DFT results

GGA-PBE gives HfZr$_3$O$_8$ (hafnium zirconium oxide) (Pmmm) an average volume per atom of 13.0 A^3/atom.
MACE-MPA-0 (machine-learned potential) gives In$_2$YAlN$_4$ (indium yttrium aluminum nitride) (I$\bar{4}$) an average volume per atom of 15.1 A^3/atom.
PW91 predicts that BeSiN2 (P-6m2) has an average volume per atom of 9.8 A^3/atom. Measurements on BeSiN2 (Pna21) find a volume of 8.36 Å³/atom (diffraction).
r²SCAN predicts that LaOs$_4$Sb$_{12}$ (lanthanum osmium antimonide) (Im$\bar{3}$) (under 4 GPa) has an average volume per atom of 23.4 A^3/atom.